{"formula": "carbon dioxide", "sg": "Pbcn, orthorhombic", "xc": "rVV10", "remark": "doubtful: two programs disagree under rVV10", "volume per atom [A^3/atom]": 13.9, "observed": "CO2 (Pa-3): volume 14.82 Å³/atom (150 K, diffraction)"}
{"formula": "Cs2GeClBr3", "sg": "Immm", "case": "-2% biaxial strain in the (001) plane", "xc": "PET-OMAD-S (machine-learned potential)", "energy relative to the unstrained structure [meV atom⁻¹]": 4.510, "⟨σ∥⟩ (tension positive) [GPa]": -1.057}
{"formula": "SiC2N4", "sg": "Pn-3m, cubic", "case": "biaxially strained by +3.6% in the (111) plane, cell otherwise fixed", "xc": "TASK", "calculated energy band gap [eV]": 5.42}
{"formula": "ZrPt3S8", "sg": "P-3m1, trigonal", "xc": "r2SCAN+D3(BJ)", "enthalpy of formation [eV atom⁻¹]": -0.84}